BaCHF2 [P-3] | HSE | calculated band gap: 4.9 eV
Zn4Be12PoSe15 [R3m], no spin | r²SCANh | calculated band gap: 3.2 eV
Ba2TiO3(TeO3) [R3] | HSE | calculated band gap: 3.6 eV
strontium hafnium oxide [Pnma] | DD-r²SCANH with spin-orbit coupling | calculated band gap: 6.9 eV [observed: SrHfO3 (Pnma): band gap 6.1 eV (film, spectroscopic ellipsometry)]
SrLaPrCo2ThO8 [Cm] | HSE (remark: 4f levels left out) | calculated band gap: 3.0 eV
Cu4TiSe4 [I-42m] | HSE | calculated band gap: 2.1 eV [observed: Cu4TiSe4 (cubic, sulvanite-related 2x2x2 superstructure, F-43c): band gap 1.15 eV (film, spectroscopic ellipsometry)]
In4HfSe2S6 [R3m] | r²SCAN+rVV10 | calculated band gap: 1.2 eV
H2SiCO [P-62m] | HSE | calculated band gap: 5.7 eV
Li2CdSnS4 [C2/m] | HSE06+D3 | calculated band gap: 2.6 eV [observed: Li2CdSnS4 (orthorhombic, Pmn21): band gap 3.26 eV]
Hf3TeSe [I4mm] | GGA-PBEsol | calculated band gap: 0.0 eV
CaCrO3 [Pnma] | r²SCAN+U | calculated band gap: 0.6 eV